When HgZn3STe3 [R3m] is calculated with hybrid DFT (HSE06), the calculated band gap is 0.55 eV.

When TbTlS2 [R-3m, rhombohedral] is calculated with DFT (PBEsol), the volume is 25.1 Å³/atom.

When Hf3TiFe4 [P4/mmm, tetragonal] is calculated with DFT (r2SCAN), the lowest optical phonon at the zone centre (negative if imaginary) is 63.15 cm⁻¹.

When delafossite silver indium oxide [R-3m, rhombohedral] (-3% biaxial strain in the (11-20) plane, other dimensions held) is calculated with DFT-LDA, the hole mass (harmonic mean over directions) is 0.735 m_e.

When In2PSb [Pmc21] is calculated with PET-MAD-S 1.6 (machine-learned potential), the volume is 30.0 Å³/atom.

We ran MACE-MPA-0 (machine-learned potential) on Cu3TaS3Te [R3m, rhombohedral] and found that its elastic constant C44 is 25.42 GPa, its Poisson's ratio (Hill average) is 0.220, its longitudinal speed of sound in a polycrystal is 3.377 km/s, its transverse speed of sound in a polycrystal is 2.023 km/s and its elastic Debye temperature is 234.7 K.

We ran DFT-LDA on Ti4CoNiAl5 [Pm, monoclinic] (-1% biaxial strain in the (010) plane) and found that its density of states within about 0.4 eV of the Fermi level is 0.617 states/eV per atom.

We ran r2SCAN+rVV10 on SnWS2Se2 [P-3m1, trigonal] and found that its lattice constant a is 3.531 Å, its lattice constant c is 12.19 Å, its density is 6.618 g/cm³ and its mean distance to the nearest neighbour is 2.555 Å.

When TiO (titanium(II) oxide) [Fm-3m, cubic] is calculated with PBEsol+DMFT, the calculated band gap is 0.00 eV.

When TiS2 (titanium(IV) sulfide) [P63/mmc, hexagonal] is calculated with HSE06+D3(BJ) (remark: doubtful), the calculated band gap is 0.50 eV. In experiments on TiS2 (C6, P-3m1), the optical gap is 0.7 eV (298 K, Ti1+xS2, x near 0).

We ran HSEsol on Na2Zn2AsP [P-4m2, tetragonal] and found that its calculated band gap is 1.01 eV.

We ran PET-OMat-S (machine-learned potential) on Fe2Pd3Ni3 [Pm] and found that its bulk modulus is 166 GPa.

We ran SevenNet-0 (machine-learned potential) on BaSnO3 (barium tin oxide) [R-3, rhombohedral] (at 10 GPa) and found that its volume is 15.3 Å³/atom. Experimentally, BaSnO3 (Pm-3m) at ambient pressure has a volume of 13.87 Å³/atom (diffraction).

We ran DFT (r2SCAN) on Mg2N [R-3m] and found that its density of states within about 0.2 eV of the Fermi level is 0.246 states/eV per atom and its mean Fermi velocity is 6.221 10⁵ m/s.

We ran SG4 on Y4Cu4Se3STe4 [Pm, monoclinic] and found that its calculated band gap is 1.10 eV.

We ran rVV10 on C8H8Sb2Se2 [C2/c, monoclinic] (at 3 GPa) and found that its density of states within about 0.4 eV of the Fermi level is 0.172 states/eV per atom.

When Na2NiO3 [C2/m, monoclinic] is calculated with DFT (PBEsol), the calculated smallest direct gap is 0.840 eV.

We ran MS2 on Al3GaO4 [C2] (-2% biaxial strain in the (001) plane) (remark: doubtful) and found that its electron effective mass is 0.89 m_e.

When C18H10Cl2O2S2 [P-1, triclinic] (-2.4% uniaxial strain along [100]) is calculated with HSE06+D3(BJ) (remark: doubtful), the electron effective mass is 6.25 m_e.

When YNi3B2 [P6/mmm, hexagonal] is calculated with r2SCAN+rVV10 (remark: doubtful: it includes the strain energy of another functional's geometry), the formation energy is -0.47 eV/atom.

When MnIr2Al3 [P4/mmm, tetragonal] (-1.2% biaxial strain in the (110) plane) is calculated with MACE-MPA-0 (machine-learned potential), the energy relative to the unstrained cell is 4.416 meV/atom and the mean in-plane stress, positive in tension is -4.660 GPa.

When C8H10N14O4 [P-1, triclinic] is calculated with PBEsol0, the calculated smallest direct gap is 4.095 eV.

We ran hybrid DFT (HSE06) on Hf3NiO [Cmcm, orthorhombic] and found that its calculated band gap is 0.00 eV.

When PuIn3 [P4/mmm, tetragonal] (+1.6% biaxial strain in the (001) plane) is calculated with hybrid DFT (HSE06) (remark: not the ground state), the magnetic moment is 0.00 μB/atom.

When CsMg4PAs2 [P4/mmm] is calculated with MACE-MPA-0 (machine-learned potential), the volume is 26.9 Å³/atom.

When La6Co2Pt [P-31m, trigonal] is calculated with DFT (PBEsol), the elastic constant C33 is 29.72 GPa, the elastic constant C44 is 6.52 GPa, the Poisson's ratio (Hill average) is 0.300, the longitudinal speed of sound in a polycrystal is 2.286 km/s, the transverse speed of sound in a polycrystal is 1.223 km/s and the elastic Debye temperature is 129.7 K.

We ran DFT (r2SCAN) on Ag3AlS4 [Amm2] and found that its density is 4.530 g/cm³ and its mean distance to the nearest neighbour is 2.339 Å.

We ran hybrid DFT (HSE06) on CoSe2 (cobalt diselenide) [C2/m, monoclinic] (at 9 GPa) and found that its density of states within about 0.2 eV of the Fermi level is 0.141 states/eV per atom.

When NiAs-type beryllium selenide (at 4 GPa) is calculated with DFT (r2SCAN), the electron effective mass is 0.39 m_e.

We ran DSH on C7H6BrN3O4S2 [P1, triclinic] and found that its calculated smallest direct gap is 6.149 eV.

We ran mBEEF on BaAg2ZnSb [Imm2] and found that its density of states within about 0.2 eV of the Fermi level is 0.290 states/eV per atom.

When HfCoCu4 [F-43m] is calculated with DFT (r2SCAN), the magnetic moment is 0.21 μB/atom.